With r2SCAN+rVV10, we obtain for monoclinic V₂MoO₈ (vanadium molybdenum oxide) (P2₁/m, monoclinic) a V/N of 13.6 Å^3/atom. In the lab, V2MoO8 (Cmm2) shows a volume of 13.18 Å³/atom (diffraction). With r2SCAN, we obtain for LiFe2NbO6 (Pbcn) a V/N of 11.1 Å^3/atom. Calculations on Mn2Co3Ga (Cmmm) with r2SCAN yield a V/N of 11.8 Å^3/atom. With r2SCAN+U, we obtain for triclinic Co₃F₁₀ (cobalt fluoride) (P1, triclinic) a V/N of 12.0 Å^3/atom. Calculations on orthorhombic Cr₆NiPd₂Rb₆Te₁₂ (Fmmm, orthorhombic) with r2SCAN+rVV10 yield a V/N of 31.5 Å^3/atom. Calculations on monoclinic Au₂TaF₃ (gold tantalum fluoride) (P2₁/m, monoclinic) with r2SCAN yield a V/N of 17.2 Å^3/atom. Calculations on cubic intermetallic PaPt₃ (Pm-3m, cubic) with r2SCAN yield a V/N of 18.1 Å^3/atom. With r2SCAN+rVV10, we obtain for hexagonal RbMo₃Se₃ (rubidium molybdenum selenide) (P6₃/m, hexagonal) a V/N of 23.8 Å^3/atom. Calculations on orthorhombic Cr₄S₅Se (Iba2, orthorhombic) with r2SCAN+rVV10 yield a V/N of 17.9 Å^3/atom. With r2SCAN+rVV10, we obtain for tetragonal Yb₈CoBi₃N₃ (ytterbium cobalt bismuth nitride) (P4/mmm, tetragonal) a V/N of 20.8 Å^3/atom. With r2SCAN+rVV10, we obtain for triclinic AuRe₃Se₄ (gold rhenium selenide) (P-1, triclinic) a V/N of 20.7 Å^3/atom. With r2SCAN+rVV10, we obtain for monoclinic AgPtSe₂ (silver platinum selenide) (C2/m, monoclinic) a V/N of 20.2 Å^3/atom.